DFT results

AgBiCl$_4$, ultrathin sheet, using the NaBiCl$_4$ cell parameters by LDA+SOC -> calculated bandgap 1.17 eV
Ba$_2$RuTaO$_6$ in Fm-3m, +3% strain applied along the [001] axis by r2SCAN meta-GGA -> DOS near E$_F$ (about ±0.2 eV) 0.277 states/eV per atom, spin polarization P close to the Fermi level -99.64 %, largest local magnetic moment (spin contribution) 0.776 μB
CuInSn$_2$O$_6$ in Amm2 by DFT-LDA -> calculated bandgap 0.00 eV
WMoS$_4$, ultrathin sheet, -0.75% in-plane uniaxial strain perpendicular to the shortest lattice vector by DFT (PBEsol) -> EA 3.97 eV
CdZnTe$_2$ in P3m1 by PET-OMat-S (machine-learned potential) -> elastic stiffness coefficient c$_{44}$ 14.56 GPa
Ga$_4$Te$_2$SeS in P3m1 by HSE06 hybrid DFT -> calculated minimum direct band gap 1.213 eV
Ta3Cr2AlB5 in P63/mmc by DFT (PBE) -> largest local magnetic moment (spin contribution) 0.000 μB
In$_5$GaN$_6$ in Pmm2, (001) biaxial strain, ε = +3% by MACE-MPA-0 (machine-learned potential) -> cell volume per atom 15.6 A^3/atom
Ge$_2$As$_2$Te$_5$ in P-3m1, (0001) biaxial strain, ε = -1% by DFT-LDA -> E(ε) − E(0) 1.810 meV/atom, ⟨σ$_∥$⟩ (tension positive) -1.036 GPa
Pb2FeBiO6 in Fm-3m, at 4 GPa by DFT (PBEsol) -> total magnetic moment per atom 0.29 μB/atom
PbSnHf$_2$O$_6$ in P4/mmm, pressure: 3 GPa by DFT (PBEsol) -> cell parameter a 4.079 Å, lattice constant c 8.158 Å, density 9.529 g cm⁻³, average nearest-neighbor distance 2.207 Å, smallest first-neighbour distance of tin 2.877 Å, longest Sn–X distance (X = first-shell neighbor) 2.884 Å
Y6ScGaN8 in C2/m by PET-OMat-S+D3(BJ) (machine-learned potential) -> Voigt–Reuss–Hill shear modulus 102.9 GPa, Young's modulus (Voigt–Reuss–Hill average) 255.8 GPa
Pd$_2$Zn$_3$ in P4/mmm by WC -> DOS near E$_F$ (about ±0.2 eV) 0.234 states/eV per atom
FeSb in P6$_3$/mmc, ISPIN = 1 by BLYP -> DOS near E$_F$ (about ±0.4 eV) 1.477 states/eV per atom, ΔE relative to the FM-initialized calculation 210.4 meV per Fe atom
CuSnO$_2$ in P4mm by PBE+D3(BJ) -> cell volume per atom 15.1 A^3/atom
CsBiRe$_2$O$_8$ in P-3m1, (0001) biaxial strain, ε = +1.5% by r2SCAN meta-GGA -> strain along the (0001) plane normal -1.721 %
Sn2ZrTiO6 in P4mm by DFT-LDA -> reciprocal of the direction-averaged inverse hole effective mass 0.450 mₑ
Sc$_3$InGa$_2$N$_6$ in Cm by HSE06+D3(BJ) -> calculated bandgap 2.56 eV
PbZn$_4$SeTe$_4$ in R3m by DFT-LDA (remark: doubtful: the gap is so narrow that the bands may be inverted) -> electron effective mass 0.58 mₑ
Ga$_3$P$_2$N in Cc, +3% strain applied along the [100] axis by DFT (PBEsol) -> electron effective mass 0.11 mₑ
SrCoNO$_2$ in P4/mmm by DFT-LDA (remark: doubtful: it includes the strain energy of another functional's geometry) -> formation enthalpy -1.62 eV atom⁻¹
Al$_2$PdAu in Fm-3m, using the Li$_2$PdAu cell parameters by PET-OMat-S (machine-learned potential) -> Voigt–Reuss–Hill shear modulus 39.86 GPa, Young's modulus (Voigt–Reuss–Hill average) 112.6 GPa, elastic stiffness coefficient c$_{11}$ 233.9 GPa, elastic stiffness coefficient c$_{12}$ 206.8 GPa, elastic stiffness coefficient c$_{44}$ 78.89 GPa, ν$_H$ 0.413
WMo2 in I4/mmm by DFT (PBE) -> cell volume per atom 15.9 A^3/atom
Sr$_2$GaNbO$_6$ in P4/mmm by AM05 -> electron effective mass 0.39 mₑ
sphalerite ZnSe by DFT (PBE) -> cell volume per atom 23.6 A^3/atom [observed: volume = 22.76 Å³/atom (diffraction)]
Y$_6$ScInN$_8$ in P2/m by DFT (PBE) (remark: doubtful: it includes the strain energy of another functional's geometry) -> formation enthalpy -1.47 eV atom⁻¹
NbW$_4$ in C2/m by PET-MAD-S 1.6 (machine-learned potential) -> cell volume per atom 16.3 A^3/atom
Ag4CuPdIn2 in Pmm2 by r2SCAN meta-GGA -> cell volume per atom 17.2 A^3/atom
NbWS$_3$Te in P3m1 by MACE-MPA-0 (machine-learned potential) (remark: doubtful: it includes the strain energy of another functional's geometry) -> formation enthalpy -0.70 eV atom⁻¹
Re$_2$CoB$_2$ in P4/mbm by DFT-LDA (remark: doubtful: it includes the strain energy of another functional's geometry) -> formation enthalpy -0.30 eV atom⁻¹
Na$_4$TeO$_5$ in P-1, pressure: 12 GPa by DFT (PBE) -> cell parameter a 5.522 Å, b-axis length 5.477 Å, lattice constant c 8.281 Å, density 4.497 g cm⁻³, average nearest-neighbor distance 2.057 Å, smallest first-neighbour distance of oxygen 1.903 Å [observed: Na4TeO5 (P-1): a = 5.563, b = 5.714, c = 8.462 Å (on the paper's own axes)]
Ag$_2$Cu$_3$Se$_4$ in P-43m by PBEsol+D3(BJ) (remark: doubtful: it includes the strain energy of another functional's geometry) -> formation enthalpy 0.14 eV atom⁻¹